Crystal & Space group & expt. & Method & Remark & Result \\
\hline
CuSiO3·H2O & R-3, No. 148 & - & r²SCAN+D3 & - & shear modulus (isotropic average) 43.8 GPa; E_iso 115 GPa; orientation-averaged Poisson's ratio 0.310; elastic stiffness constant C11 162 GPa; elastic stiffness constant C12 76.1 GPa; elastic stiffness constant C13 63.6 GPa \\
Ba2SmInSe5 & Cmc21, No. 36 & a = 4.287, b = 18.805, c = 13.25 Å (153 K, diffraction, on the paper's own axes) & BEEF-vdW & - & lattice constant a 4.361 Å; b lattice parameter 19.340 Å; c 13.590 Å \\
PtTe & R-3m & - & r²SCAN+D3 & - & vL 3.04 km s⁻¹; speed of sound (shear) 1.58 km s⁻¹; Debye characteristic temperature 181 K \\
Eu3S4 & I-43d & - & BLYP & - & ΔHf -1.97 eV atom⁻¹ \\
LiClO4 & Pnma, No. 62 & formation enthalpy -380.74 kJ/mol (298.15 K) & SCAN & - & ΔHf -0.65 eV atom⁻¹ \\
LiNiPO4 & Pnma, No. 62 & - & r²SCAN+D4 & the highest of several in any direction; with HSE06's ε∞ & LO phonon frequency at Γ 1184 1/cm \\
V & Im-3m & bulk modulus 157 GPa (298 K, ultrasonic pulse superposition) & optB86b-vdW & - & incompressibility 191 GPa \\
Rb4Ge(P2S6)2 & C2/c & - & r2SCAN & - & lattice constant a 12.490 Å; c 23.868 Å; β angle 100.87 ° \\
Ba3V4O13 & C2/c, No. 15 & volume 16.68 Å³/atom (diffraction) & r²SCAN+D3 & - & volume per atom 16.6 Å3/atom \\
RbFeMo2O8 & P-3m1, No. 164 & - & BLYP & - & volume per atom 19.5 Å3/atom \\
perovskite NdScO3 & - & a = 5.776, b = 8.003, c = 5.576 Å (orthorhombic perovskite, Pnma setting, powder X-ray diffraction, on the paper's own axes) & vdW-DF3-opt2 & - & lattice constant a 5.795 Å; b lattice parameter 7.999 Å; c 5.568 Å \\
trirutile CoSb2O6 & - & - & r²SCAN+rVV10 & - & vL 7.15 km s⁻¹; speed of sound (shear) 3.85 km s⁻¹; Debye characteristic temperature 560 K \\
orthorhombic SiP & Cmc21 & a = 3.526, b = 20.563, c = 13.666 Å (293 K, diffraction, on the paper's own axes) & r²SCAN+D4 & - & lattice constant a 3.514 Å; b lattice parameter 20.482 Å; c 13.855 Å \\
corundum-type Ti2O3 & R-3c, No. 167 & longitudinal speed of sound 8.535 km/s (α-Al2O3 type, 296 K, Hill average of single-crystal constants, ultrasonic pulse), transverse speed of sound 4.543 km/s (α-Al2O3 type, 296 K, Hill average of single-crystal constants, ultrasonic pulse), Debye temperature 674 K (corundum, calorimetric) & rev-vdW-DF2 & - & vL 8.61 km s⁻¹; speed of sound (shear) 4.38 km s⁻¹; Debye characteristic temperature 671 K \\
BaEr2CuO5 & Pnma, No. 62 & volume 13.53 Å³/atom (diffraction) & HSE06+D3 & - & volume per atom 12.9 Å3/atom \\
beta-ThSi2 & - & volume 20.38 Å³/atom (diffraction) & revPBE & - & volume per atom 20.7 Å3/atom \\
Na2In2GeS6 & Cc & band gap 3.17 eV (powder, 298 K, UV-vis diffuse reflectance) & r²SCAN+D4 & - & computed smallest direct gap 2.77 eV \\
FeB-type YNi & Pnma & a = 7.12 Å (single crystal, single-crystal rotation and Weissenberg X-ray photographs, on the paper's own axes) & LAK & - & lattice constant a 7.343 Å; b lattice parameter 4.121 Å; c 5.598 Å \\
1T-NiTe2 & P-3m1 & a = 3.869, c = 5.308 Å (melonite, cadmium iodide type) & PBE0 & - & lattice constant a 3.864 Å; c 5.338 Å \\
chalcopyrite CuAlS2 & - & - & HSE06+D3 & - & ΔHf -0.97 eV atom⁻¹ \\
Na2CdGe2Se6 & Cc, No. 9 & volume 27.11 Å³/atom (296 K, diffraction) & PBE0 & - & volume per atom 28.4 Å3/atom \\
ilmenite FeTiO3 & R-3 & a = 5.088, c = 14.093 Å (ilmenite) & HSEsol & - & lattice constant a 5.036 Å; c 13.963 Å \\
Bi2ZnB2O7 & Pba2 & - & SCAN & - & computed smallest direct gap 2.93 eV \\
wolframite-type MnWO4 & - & formation enthalpy -1305.4 kJ/mol (298 K) & BEEF-vdW, with its ensemble's spread & - & ΔHf -2.04 eV atom⁻¹ \\